First-principles data

Fe$_{2}$Sr$_{2}$OS$_{2}$F$_{2}$ (I4/mmm, No. 139), no spin
functional: DFT (PBE)
a: 3.904 Å
unit-cell parameter c: 17.58 Å
density: 5.019 g/cm^3
average nearest-neighbor distance: 2.288 Å
experiment: Fe2Sr2OS2F2 (tetragonal layered oxychalcogenide, I4/mmm): a = 4.036, c = 17.991 Å (300 K, neutron powder diffraction)

ordered PdSe$_{0.5}$Te$_{0.5}$ (P$\bar{6}$m2, No. 187), +1% biaxial strain in the (11-20) plane
functional: DFT (PBE)
a: 4.076 Å
unit-cell parameter c: 5.782 Å
density: 8.479 g/cm^3
average nearest-neighbor distance: 2.730 Å
shortest Pd–X distance (X in the first shell): 2.722 Å
longest Pd–X distance (X = first-shell neighbor): 2.939 Å

CuSn4 (Ccce), -1% biaxial strain in the (001) plane
functional: DFT (PBE)
a: 6.386 Å
unit-cell edge length b: 11.78 Å
unit-cell parameter c: 6.435 Å
density: 7.387 g/cm^3
average nearest-neighbor distance: 2.791 Å
shortest Sn–X distance (X in the first shell): 2.791 Å

Ni$_{4}$Fe$_{3}$Mn (P2/m, No. 10), +0.75% biaxial strain in the (001) plane
functional: DFT (PBEsol)
a: 4.349 Å
unit-cell edge length b: 2.480 Å
unit-cell parameter c: 8.186 Å
density: 8.719 g/cm^3
average nearest-neighbor distance: 2.466 Å
shortest Mn–X distance (X in the first shell): 2.480 Å

FeOCl (iron oxychloride) (P2/c, No. 13), -0.5% uniaxial strain along [100]
functional: rVV10
a: 3.393 Å
unit-cell edge length b: 7.811 Å
unit-cell parameter c: 4.952 Å
density: 3.669 g/cm^3
average nearest-neighbor distance: 2.066 Å
shortest Cl–X distance (X in the first shell): 2.368 Å
experiment: unstrained FeOCl (Pmmn): density 3.606 g/cm³ (single crystal, X-ray density)

SnZn$_{2}$S$_{2}$Se (Imm2, No. 44)
functional: DFT (PBEsol)
a: 3.749 Å
unit-cell edge length b: 5.433 Å
unit-cell parameter c: 11.28 Å
density: 5.673 g/cm^3
average nearest-neighbor distance: 2.565 Å

Ta3Nb4N7 (C2/m), at 3 GPa
functional: DFT (PBEsol)
a: 13.35 Å
unit-cell edge length b: 3.083 Å
unit-cell parameter c: 7.651 Å
density: 11.52 g/cm^3
average nearest-neighbor distance: 2.159 Å
shortest Ta–X distance (X in the first shell): 2.145 Å

Li2CuN (P3m1)
functional: DFT (PBEsol)
a: 3.625 Å
unit-cell parameter c: 7.510 Å
density: 3.553 g/cm^3
average nearest-neighbor distance: 1.991 Å
shortest Li–X distance (X in the first shell): 1.889 Å
longest Li–X distance (X = first-shell neighbor): 2.480 Å

B2 InPd
functional: DFT (PBEsol)
a: 3.248 Å
density: 10.72 g/cm^3
average nearest-neighbor distance: 2.813 Å
shortest Pd–X distance (X in the first shell): 2.813 Å
longest Pd–X distance (X = first-shell neighbor): 2.813 Å
experiment: a = 3.246 Å (CsCl type)

HgCd$_{2}$SeTe$_{2}$ (P3m1, No. 156), -0.75% biaxial strain in the (0001) plane
functional: r2SCAN meta-GGA
a: 4.527 Å
unit-cell parameter c: 11.19 Å
density: 6.353 g/cm^3
average nearest-neighbor distance: 2.743 Å
shortest Te–X distance (X in the first shell): 2.810 Å
longest Te–X distance (X = first-shell neighbor): 2.845 Å

gamma-molybdenum monocarbide, -1% uniaxial strain along [0001]
functional: DFT (PBE)
a: 2.923 Å
unit-cell parameter c: 2.799 Å
density: 8.656 g/cm^3
average nearest-neighbor distance: 2.192 Å
shortest C–X distance (X in the first shell): 2.192 Å
longest C–X distance (X = first-shell neighbor): 2.192 Å
experiment: unstrained MoC (hexagonal, P-6m2): a = 2.901, c = 2.786 Å (diffraction database reference); unstrained MoC (γ, hexagonal, P-6m2): density 8.65 g/cm³

InGaP2 (P3m1)
functional: DFT (PBE)
a: 4.041 Å
unit-cell parameter c: 13.36 Å
density: 4.333 g/cm^3
average nearest-neighbor distance: 2.450 Å

w-boron nitride
functional: DFT (PBEsol)
a: 2.542 Å
unit-cell parameter c: 4.204 Å
density: 3.502 g/cm^3
average nearest-neighbor distance: 1.560 Å
shortest N–X distance (X in the first shell): 1.560 Å
longest N–X distance (X = first-shell neighbor): 1.574 Å
experiment: a = 2.55, c = 4.215 Å (wurtzite (B4), X-ray powder diffraction), density 3.48 g/cm³ (wurtzite, 300 K)

Mo$_{2}$WTaN$_{4}$ (P3m1, No. 156), -0.5% uniaxial strain along [0001]
functional: DFT (PBEsol)
a: 2.853 Å
unit-cell parameter c: 22.75 Å
density: 12.69 g/cm^3
average nearest-neighbor distance: 2.169 Å
shortest Mo–X distance (X in the first shell): 2.152 Å
longest Mo–X distance (X = first-shell neighbor): 2.185 Å

CdSnO$_{3}$ (cadmium metastannate) (R32, No. 155), +2% biaxial strain in the (11-20) plane
functional: DFT (PBE)
a: 5.710 Å
unit-cell parameter c: 14.92 Å
density: 6.739 g/cm^3
average nearest-neighbor distance: 2.142 Å
shortest Cd–X distance (X in the first shell): 2.225 Å
longest Cd–X distance (X = first-shell neighbor): 2.600 Å
experiment: unstrained CdSnO3 (perovskite type, Pnma): density 7.615 g/cm³ (X-ray cell volume)

IrPt$_{3}$Si$_{4}$ (Pm, No. 6), -1.5% biaxial strain in the (001) plane
functional: DFT (PBE)
a: 5.469 Å
unit-cell edge length b: 3.556 Å
unit-cell parameter c: 6.105 Å
density: 12.44 g/cm^3
average nearest-neighbor distance: 2.420 Å
shortest Pt–X distance (X in the first shell): 2.408 Å